DFT results

r²SCAN+rVV10 predicts that NbSiAs [P4/nmm, No. 129] has a ρ$_{calc}$ of 6.74 g/cm³, an energy relative to competing phases of -74 meV/atom, a cohesion energy of 5.56 eV/atom and a DOS(E$_F$) of 0.18 per eV per atom. r²SCAN+rVV10 predicts that RbHS [P21/m] has an atomic volume of 25.6 Å³/atom. DFT-HSE06 predicts that cubic SrHfO3 [Pm-3m] has a theoretical band gap of 5.36 eV. Experiment gives it a band gap of 6.1 eV (cubic perovskite). DFT-PBE predicts that the HO-Si(O)-O-Si-SH dimer model with +0.5% imposed strain has an E$_{strain}$ + E$_{steric}$ of 0.32 eV per dimer. DFT-r2SCAN predicts that BiCuS2 [P3m1] has a theoretical minimum direct energy gap of 0.63 eV. Experiment gives BiCuS2 (Pnma) a band gap of 1.65 eV (approximate value). optB86b-vdW gives GaP (gallium phosphide) a net spin moment of 0.00 Bohr magnetons per atom. DFT-HSE06 gives Ga2TeSe [P-3m1] a theoretical band gap of 1.20 eV. Experimentally, GaTe0.5Se0.5 (alloy, monoclinic, C2/m) has a band gap of 1.8 eV (nanostructure, photoluminescence). DFT-r2SCAN gives UTaO$_5$F [P$\bar{1}$, No. 2] a formation energy from the elements of -3.23 eV/atom.